Simulation summary

With PBE0@PBE, we obtain for a sheet of WMoSe2Te2 (Pm) (1 layer) an electron affinity of 3.00 eV.
Calculations on a 2D sheet of Ga1 In5 Se5 Te1 with PBE+rVV10L (remark: doubtful) yield an electron affinity of 4.18 eV.
Calculations on a 2D sheet of orthorhombic GeSe (1 layer thick) with HSE06@PBE yield an electron affinity of 3.13 eV. Measurements on GeSe (Pnma) find an electron affinity of 4.27 eV (ionisation energy less the band gap).
Calculations on a sheet of BN (P-6m2) (1 layer) with r2SCAN+rVV10 yield an electron affinity of 0.86 eV. In experiments on BN (cubic, F-43m), the electron affinity is -0.3 eV.
With PBE, we obtain for ordered Sn₀.₅Ge₀.₅O₂(100) surface (Cmmm, #65) (slab thickness = 12.9 Å) an electron affinity of 7.17 eV.
Calculations on a (0001) film of GaAlO3 (about 9 Å thick, with Bi for the outermost Ga) with r²SCAN yield an electron affinity of 0.68 eV.
With PBEsol, we obtain for ordered Ge₀.₈₇₅Si₀.₁₂₅(001) surface (C2/m, #12) (8.0-Å-thick slab passivated with hydrogen) an electron affinity of 3.42 eV.
With HSE06, we obtain for the (010) surface of Pb3Sn2S5 (C2/m) (8.4 Å film) an electron affinity of 3.23 eV.
With PBE, we obtain for Au1 Na1 Te1(11-20) surface (P6₃/mmc, #194) (slab thickness = 4.7 Å) an electron affinity of 3.04 eV.
With LDA, we obtain for a sheet of 2H-SnS2 (P-3m1) (4 layers) an electron affinity of 5.57 eV. Experiment gives SnS2 (P-3m1) an electron affinity of 4.2 eV.
Calculations on a 2D sheet of orthorhombic GeS (1 layer thick) with LDA yield an electron affinity of 3.61 eV. When GeS (Pnma) is measured, the electron affinity is 4.11 eV (photoemission ionisation energy minus band gap).
Calculations on the (11-20) surface of TiSiC2 (R3m) (7.9 Å film) with HSE06 yield an electron affinity of 3.21 eV.
Calculations on CaCl2-type CaBr₂(001) surface (Pnnm, #58) (slab thickness = 10.8 Å) with HSE06 yield an electron affinity of 1.77 eV.
With TPSS, we obtain for Al1 As5 Ga1 In3(11-20) surface (R3m, #160) (slab thickness = 4.2 Å) an electron affinity of 3.54 eV.
With HSE06@PBE, we obtain for a 2D sheet of ordered PtSe₀.₂₅S₁.₇₅ (remark: doubtful) an electron affinity of 4.41 eV.
With PBEsol, we obtain for ordered Ga₀.₇₅Al₀.₂₅N(11-20) surface (P3m1, #156) (slab thickness = 6.4 Å) an electron affinity of 4.07 eV.
Calculations on monoclinic InGaO₃(001) surface (slab thickness = 5.9 Å) with PBEsol yield an electron affinity of 5.86 eV.
Calculations on a 2D sheet of monoclinic InSe (3 monolayers) with LDA yield an electron affinity of 4.40 eV. As measured, InSe (layered, R3m) has an electron affinity of 4.45 eV (few layers).
Calculations on a sheet of MoSSe (P3m1) (2 layers) with r2SCAN+D3(BJ) yield an electron affinity of 4.59 eV.
Calculations on a 2D sheet of Mg1 O4 Sn3 (Amm2, #38) (1 layer thick) with RPBE+D3 (remark: doubtful) yield an electron affinity of 2.54 eV.
Calculations on O2 Ti1(010) surface (Pnma, #62) (slab thickness = 3.7 Å) with PBE yield an electron affinity of 4.52 eV. In the lab, O2 Ti1 (rutile, P42/mnm) shows an electron affinity of 4 eV (single crystal, vacuum-reduced n-type, derived using Au work function 4.9 eV, Au Schottky barrier height).
With PBEsol, we obtain for ordered Hf₀.₅Zr₀.₅O₂(001) surface (P2₁/c, #14) (slab thickness = 10.8 Å) an electron affinity of 3.15 eV.
With rSCAN, we obtain for ordered Si₀.₅Ge₀.₅(11-20) surface (R-3m, #166) (5.9-Å-thick slab passivated with hydrogen) an electron affinity of 3.19 eV.
With PBE, we obtain for the (010) surface of Pb2SnS3 (P21/m) (8.4 Å film) an electron affinity of 3.25 eV.